Computed values

| compound | symmetry | case | functional | remark | result | expt. |
|---|---|---|---|---|---|---|
| LaNiO3 | Pm-3m | at 3 GPa | WC | doubtful | average DOS within approximately ±0.2 eV of the Fermi level 0.253 states/eV per atom | - |
| GaAlP2 | P-4m2 | +1.5% uniaxial strain along [001] | PET-MAD-S 1.6 (machine-learned potential) | - | volume per atom 20.5 Å^3/atom | - |
| cesium-I | - | +3% biaxial strain in the (111) plane, other dimensions held | DFT-PBE | - | theoretical band-gap energy 0.00 eV | unstrained Cs (bcc, Im-3m): band gap = 0 eV (a metal, no gap) |
| wurtzite CdTe | P63mc | -1% uniaxial strain along [0001] | DFT-PBE | - | volume per atom 36.1 Å^3/atom | unstrained CdTe (F-43m): volume = 34.01 Å³/atom (diffraction) |
| TaMoO4 | P2_1/c | - | DFT-PBE | - | volume per atom 11.0 Å^3/atom | - |
| HfZr3O8 | P-4m2 | +1.5% biaxial strain in the (100) plane | PBE0@PBE | - | theoretical band-gap energy 6.83 eV | - |
| TiMoS3Se | P3m1 | -0.5% uniaxial strain along [11-20] | DFT (LDA) | doubtful | average DOS within approximately ±0.2 eV of the Fermi level 0.218 states/eV per atom | - |
| LiCu2SbI6 | P4/m | - | DFT-PBE | without LO-TO splitting | ω_max(Γ) 319 cm⁻¹ | - |
| Hf3ZrSe8 | P-42m | - | SevenNet-0+D3(BJ) (machine-learned potential) | - | volume per atom 22.9 Å^3/atom | - |
| hafnium (Hf) | Fm-3m | - | CHGNet 0.3.0 (machine-learned potential) | - | vL (polycrystal) 3.079 km/s; transverse acoustic velocity vT in polycrystalline form 0.883 km/s; Debye temperature from elastic constants 106.3 K | Hf (P63/mmc): longitudinal speed of sound = 3671 m/s, Debye temperature = 261 K (calorimetric, low-temperature limit); Hf (hcp, P63/mmc): transverse speed of sound = 2000 m/s |
| W3Ag | P2/m | +0.5% biaxial strain in the (001) plane | DFT-PBE | - | maximum distance from Ag to its first-shell neighbors 3.230 Å; out-of-plane strain normal to (001) -0.625 % | - |
| TaNb5CN5 | P3m1 | - | DFT-r2SCAN | - | length of lattice vector a 3.136 Å; cell length c 15.29 Å; crystallographic density Dx 9.279 g cm⁻³; nearest-neighbor distance averaged over all atoms 2.184 Å | - |
| AgBi2 | P6/mmm | - | DFT-PBE | - | average DOS within approximately ±0.2 eV of the Fermi level 0.454 states/eV per atom; average Fermi velocity 9.098 10⁵ m/s | - |
| Ta6CN2 | P312 | +2.4% uniaxial strain along [0001] | PET-OMAD-S (machine-learned potential) | - | volume per atom 13.4 Å^3/atom | - |
| Al2AsSb | R3m | +0.8% biaxial strain in the (0001) plane | PET-OMat-S+D3(BJ) (machine-learned potential) | without LO-TO splitting | ω_max(Γ) 361 cm⁻¹ | - |
| HfSSe | P3m1 | - | PBE+D3(BJ) | - | volume per atom 22.9 Å^3/atom | - |
| Ge3Si7 | Imm2 | +3% biaxial strain in the (001) plane | Tersoff (force field) | - | volume per atom 21.4 Å^3/atom | - |
| Ti3W2VN6 | Amm2 | - | PET-OMat-S (machine-learned potential) | - | isotropic shear modulus μ (Hill approximation) 158.6 GPa; polycrystalline Young's modulus (Hill) 404.1 GPa; Voigt-Reuss-Hill Poisson ratio ν_VRH 0.274; vL (polycrystal) 7.411 km/s; transverse acoustic velocity vT in polycrystalline form 4.134 km/s; Debye temperature from elastic constants 643.9 K | - |
| CdWMoO6 | P-42_1m | - | rev-vdW-DF2 | - | crystallographic density Dx 7.242 g cm⁻³; nearest-neighbor distance averaged over all atoms 1.952 Å; length of lattice vector a 4.816 Å; cell length c 9.652 Å; W-site bond length averaged over the 4 nearest neighbours 1.898 Å | - |
| tetragonal PbTiO3 | P4mm | -0.8% uniaxial strain along [001] | PET-OMat-S (machine-learned potential) | - | lowest zone-center optical phonon frequency (negative if imaginary) 94.10 cm⁻¹ | - |
| BaSrZrHfO6 | Pmmm | - | DFT-PBE | doubtful: it includes the strain energy of another functional's geometry | formation energy from the elements -3.33 eV atom⁻¹ | - |
| MnFePd3Ni3 | P-4m2 | -2% biaxial strain in the (001) plane | DFT-PBEsol | - | volume per atom 12.3 Å^3/atom | - |
| Fe9Pt2Ge | Cmmm | -1.5% uniaxial strain along [100] | PET-OMat-S (machine-learned potential) | - | volume per atom 12.7 Å^3/atom | - |
| InBSb2 | P3m1 | - | MS2 | - | theoretical band-gap energy 0.00 eV | - |